DFT results

eulytine (Bi4Si3O12); an optimally tuned hybrid with spin-orbit coupling; calculated electronic band gap: 5.5 eV [experiment: optical gap 4.35 eV (single crystal, transmission cut-off wavelength)]
Ga3ZnSc3 in C2/m; r2SCAN; calculated electronic band gap: 0.0 eV
CdSiN2 in Pna21; HSE06; calculated electronic band gap: 2.8 eV
delafossite RhCuO2; HSE06; calculated electronic band gap: 2.2 eV [experiment: optical gap 1.9 eV (roughly, at an unstated temperature, by diffuse reflectance, on a powder)]
hawleyite (CdS); HSE06+D3; calculated electronic band gap: 2.2 eV [experiment: band gap 2.42 eV (sphalerite, 298 K)]
orthorhombic InAgS2; an optimally tuned hybrid with spin-orbit coupling; calculated electronic band gap: 1.9 eV [experiment: band gap 1.96 eV (orthorhombic, single crystal)]
Sr3Ba3Sb2N2 in P63/mmc; r2SCAN; calculated electronic band gap: 1.0 eV
Hf4UN6 in Cmcm; r2SCAN+rVV10; calculated electronic band gap: 0.0 eV
SnLi2Se3 in Cc; r2SCANh; calculated electronic band gap: 2.3 eV
DyAlO3 in Pnma; HSE06 (remark: 4f levels left out); calculated electronic band gap: 7.5 eV
Ca4NaB3N6 in Im-3m; HSE06; calculated electronic band gap: 3.2 eV
Pt2Lu2O7 in Fd-3m; r2SCANh; calculated electronic band gap: 3.0 eV
palmierite-type Nb2Ba3O8 in R-3m; r2SCAN; calculated electronic band gap: 5.3 eV
CuNdOTe in P4/nmm; HSE06 (remark: 4f levels left out); calculated electronic band gap: 2.3 eV [experiment: band gap 2.26 eV (293 K, optical absorption edge)]
La2ZnO4 in Pnma; DD-r2SCANH with spin-orbit coupling; calculated electronic band gap: 5.4 eV
In2AgSbTe2 in I-4m2; r2SCAN+rVV10; calculated electronic band gap: 0.1 eV
ScKTe4 in P4/nbm; HSE06; calculated electronic band gap: 0.4 eV
SnHgAg2Se4 in I-4; HSE06; calculated electronic band gap: 0.4 eV
ordered Mg0.75Hg0.25Te in P-43m; HSE06 with spin-orbit coupling; calculated electronic band gap: 1.7 eV
NdTlTe4 in P4/nbm; r2SCAN+rVV10 (remark: 4f levels left out); calculated electronic band gap: 0.3 eV
FePd8 in I4/mmm; r2SCAN; calculated electronic band gap: 0.0 eV
Ge2Se3 in Pnma; TASK; calculated electronic band gap: 0.4 eV [experiment: Ge2Se3 (amorphous): optical gap 1.8 eV]
CdNdCsTe3 in Cmcm; HSE06 (remark: 4f levels left out); calculated electronic band gap: 2.1 eV
YP5O14 in Pnma; DD-r2SCANH with spin-orbit coupling; calculated electronic band gap: 10.1 eV
Hf3SiO8 in P-43m; HSE06; calculated electronic band gap: 6.0 eV
Li2CsBS3 in Pnma; DD-r2SCANH with spin-orbit coupling; calculated electronic band gap: 5.4 eV
TaZr3Ca3LiO12 in P21; an optimally tuned hybrid with spin-orbit coupling; calculated electronic band gap: 6.4 eV
Ge3Te4 in R-3m; HSE06; calculated electronic band gap: 0.0 eV
SnBeSb2 in I-42d, start: r²SCAN; GW (G₀W₀@r2SCAN); calculated electronic band gap: 0.7 eV
Y3LaS6 in R-3; r2SCAN+rVV10; calculated electronic band gap: 2.9 eV
Ca2AsCl in R-3m; HSE06; calculated electronic band gap: 2.0 eV
Ho4MgS7 in Cm; HSE06 (remark: 4f levels left out); calculated electronic band gap: 1.7 eV